PBE0@PBE predicts that LaNb₂O₈Y (C2) has a theoretical widest gap near the Fermi level of 6.250 eV and a theoretical gap between filled and empty levels of 6.250 eV.
PBE gives GeSi (Pmm2) a volume of 22.1 Å³ per atom.
rev-vdW-DF2 gives a (101̄0)-oriented wurtzite carborundum surface (hydrogen-terminated film, 13.3 Å thick) an ionization potential of 5.12 eV.
PBEsol predicts that a (100)-oriented monoclinic GaInO₃ surface (C2/m) (6.3 Å thick) has a surface energy of 0.48 J/m².
PBE gives a Se-for-Br substitution in a sheet of BrC₂IY₂ (site fraction 1/4) a substitution energy of 0.88 eV.
PBE+D3(BJ) gives Ga6AsP4N (P1) (remark: doubtful: it includes the strain energy of another functional's geometry) an energy of mixing from Ga3P2N and Ga3AsP2 in the Cc structure of 33.39 meV/atom.
PBEsol predicts that a 2D sheet of BrIPb (P3m1) (2 ML) (remark: doubtful) has an ionization potential of 6.16 eV.
SevenNet-l3i5 (machine-learned potential) predicts that a neutral S-site vacancy in a sheet of vanadium(IV) sulfide (supercell of 36 atoms, under vanadium-rich conditions) has a defect formation energy of -0.31 eV.
MACE-MPA-0 (machine-learned potential) predicts that AlGaIn₂O₆ (Pm) has a highest zone-centre vibration of the computed cell of 751.8 cm⁻¹ and an energy of mixing from GaAl3O6 and GaIn3O6 in the Pm structure of 89.63 meV/atom.
LDA predicts that the (0001) surface of Nb3S4 (P63/m) (8.4 Å film) has a density of states within about 0.2 eV of the Fermi level of 0.675 states/eV per atom.
PBEsol gives Al₃Mg₅ (Amm2) a density of states within about 0.4 eV of the Fermi level of 0.415 states/eV per atom.
r2SCAN predicts that N₂STi₂ (Cmc2₁) has a mean electron mass of 0.95 electron masses.
PBE gives Cr₂MoN₆W₃ (R3) (remark: doubtful: it includes the strain energy of another functional's geometry) an energy of formation of -0.50 eV per atom.
PBE+D3(BJ) gives MoS₂Se₂W (Cm) a theoretical band gap of 0.88 eV. In experiments on MoS2Se2W (alloy, P63/mmc), the optical gap is 1.74 eV (nanostructure, UV-Vis absorbance).
PBE gives a neutral Te interstitial in trigonal GST147 (36-site supercell) a largest shift of a host atom of 1.133 Å.
PBEsol predicts that a (010)-oriented Al₆NbTa surface (C2/m) (7.7 Å thick) has a density of states within about 0.2 eV of the Fermi level of 0.572 states/eV per atom.
EAM (force field) predicts that a (010)-oriented AgAl₃ surface (R3̄m) (7.2 Å thick) has a surface energy of 1.08 J/m².
PBEsol predicts that a neutral Ba-site vacancy in Ba₂O₉SrTi₃ (Pm) (30-site supercell) (remark: doubtful: the moment doesn't fit the electron count, so bands are partly filled on this k-mesh) has a theoretical widest gap near the Fermi level of 2.159 eV and a theoretical gap between filled and empty levels of 0.000 eV.
LDA gives a neutral P-site vacancy (next to 4 Al) in Al₃As₂BP₂ (P3m1) (relative to the pure elements, supercell of 32 atoms) a defect formation energy of 3.91 eV.
PBE0 predicts that a neutral Si-site vacancy (site 2 of 2) in GeN₈Si₅ (I4̄) (28-site supercell) has a theoretical widest gap near the Fermi level of 2.381 eV, a theoretical gap between filled and empty levels of 2.123 eV, a net spin moment of the cell of 4 μB and a largest spin moment on one atom of 0.488 μB.
rev-vdW-DF2 predicts that HfMo₂SeTe₇W (Pm) has a mean distance from W to its 6 nearest neighbours of 2.728 Å and a mean distance from Hf to its 6 nearest neighbours of 2.794 Å.
vdW-DF-C09 gives Hf₂S₄Te₂Zr (C2/m) an energy of formation of -1.50 eV per atom.
MACE-MPA-0 (machine-learned potential) gives GeSi2O6 (C2) a volume of 13.6 Å³ per atom.
rev-vdW-DF2 predicts that B₃NP₂ (Cmcm) has an energy of formation of -0.32 eV per atom.
rev-vdW-DF2 gives Se₄SnTi (C2/m) (remark: without LO-TO splitting) a top optical phonon of 260 cm⁻¹.
PBE+D3(BJ) predicts that a 2D sheet of HfSe₄Zr (C2/m) (2 ML) has a mean distance to the nearest neighbour of 2.672 Å, a height between the outermost atoms of 9.268 Å and a mean spacing of the layers of 6.081 Å.
PBEsol predicts that a neutral Si vacancy in GeSiO4 (Cmmm) (24-atom cell) (remark: doubtful: the moment doesn't fit the electron count, so bands are partly filled on this k-mesh) has a net spin moment of the cell of 3.657 μB and a largest spin moment on one atom of 0.502 μB.
LDA predicts that a Ga-for-Ge substitution in Ge₂N₄Si (I4̄2d) (site fraction 1/8) (remark: doubtful: it includes the strain energy of another functional's geometry) has a substitution energy of 0.87 eV.
PBEsol predicts that a (112̄0)-oriented PtRh surface (R3̄m) (9.5 Å thick) has a work function of 5.05 eV.
PBE+D3(BJ) gives STeW (R3m) a mean electron mass of 0.52 electron masses.
PBE+U gives a Sb-for-Si substitution in tribarium silicate (I4/mcm) (site fraction 1/4) a net spin moment of the cell of 1 μB and a largest spin moment on one atom of 0.270 μB.
r2SCAN gives a Zn-for-Al substitution in AlN₂Sc (R3̄m) (site fraction 1/8) a theoretical widest gap near the Fermi level of 1.012 eV and a theoretical gap between filled and empty levels of 0.000 eV.